Simulation summary

r2SCAN+rVV10 gives K2LaPaSe4 (P2/m) a cell volume per atom of 30.6 Å3/atom.
r2SCAN+U gives Li4Cu3MnO8 (R-3m) a cell volume per atom of 8.6 Å3/atom.
r2SCAN meta-GGA predicts that ScCoC2 (Amm2) has a cell volume per atom of 10.4 Å3/atom.
r2SCAN meta-GGA predicts that YbPdSn (P-62m) has a cell volume per atom of 21.6 Å3/atom.
r2SCAN meta-GGA gives YPd5As2 (Immm) a cell volume per atom of 17.3 Å3/atom.
r2SCAN meta-GGA gives Ba6Ir2Ag (P-31m) a cell volume per atom of 45.0 Å3/atom.
r2SCAN meta-GGA gives RhAuGa4 (Imma) a cell volume per atom of 17.7 Å3/atom.
r2SCAN meta-GGA predicts that Li5AmO6 (C2/m) has a cell volume per atom of 9.4 Å3/atom.
r2SCAN meta-GGA predicts that Mg3In4Al (I4/mmm) has a cell volume per atom of 22.3 Å3/atom.
r2SCAN+U predicts that Mn3O4 (I41/a) has a cell volume per atom of 11.2 Å3/atom. As measured, Mn3O4 (I41/amd) has a volume of 11.22 Å³/atom (diffraction).
r2SCAN+rVV10 gives KAc2PaSe6 (R3) a cell volume per atom of 34.3 Å3/atom.
r2SCAN meta-GGA gives Zr8C3ON3 (R-3m) a cell volume per atom of 13.3 Å3/atom.
r2SCAN meta-GGA predicts that Fe2IrPt (I4/mmm) has a cell volume per atom of 13.6 Å3/atom.
r2SCAN meta-GGA predicts that Sr2RhSn2 (C2/m) has a cell volume per atom of 28.7 Å3/atom.
r2SCAN meta-GGA gives Y3GeN2 (P63/mmc) a cell volume per atom of 17.6 Å3/atom.
r2SCAN meta-GGA gives MnCo (Imma) a cell volume per atom of 12.4 Å3/atom.
r2SCAN+U gives NiCoPuO6 (P-31c) a cell volume per atom of 10.7 Å3/atom.
r2SCAN+rVV10 gives Hg3SnTe2Cl6 (C2/m) a cell volume per atom of 29.2 Å3/atom.
r2SCAN+rVV10 predicts that K2TlBiI6 (R3) has a cell volume per atom of 46.2 Å3/atom.
r2SCAN+rVV10 predicts that In2SnI2Br2 (C2/m) has a cell volume per atom of 36.4 Å3/atom.
r2SCAN+rVV10 predicts that SrRhSi (P4/nmm) has a cell volume per atom of 24.3 Å3/atom.
r2SCAN meta-GGA predicts that PdTiO4 (Cmmm) has a cell volume per atom of 10.5 Å3/atom.
r2SCAN+rVV10 gives SnAs2Se4 (R-3m) a cell volume per atom of 24.0 Å3/atom.
r2SCAN+rVV10 predicts that InGaF4 (C2/c) has a cell volume per atom of 18.4 Å3/atom.
r2SCAN+rVV10 gives C14H22O2 (P21) a cell volume per atom of 7.5 Å3/atom.
r2SCAN+rVV10 predicts that C6H8CdN10O2 (Fdd2) has a cell volume per atom of 10.6 Å3/atom. When it is measured, the volume is 11.56 Å³/atom (293 K, diffraction).
r2SCAN+rVV10 predicts that Ba2CdTe2F2 (P-4m2) has a cell volume per atom of 27.9 Å3/atom.
r2SCAN+rVV10 predicts that Na2Sr2US6 (C2/m) has a cell volume per atom of 26.0 Å3/atom.
r2SCAN meta-GGA predicts that Ta2AgZn (Cmm2) has a cell volume per atom of 16.8 Å3/atom.
r2SCAN meta-GGA gives C15 ZrCo2 a cell volume per atom of 14.0 Å3/atom. Measurements on it find a volume of 13.89 Å³/atom (diffraction).
r2SCAN+rVV10 gives Cs2PdH2 (Pnnm) a cell volume per atom of 30.5 Å3/atom.
r2SCAN+rVV10 predicts that α-bismuth monobromide has a cell volume per atom of 34.6 Å3/atom. Measurements on BiBr (C2/m) find a volume of 33.90 Å³/atom (diffraction).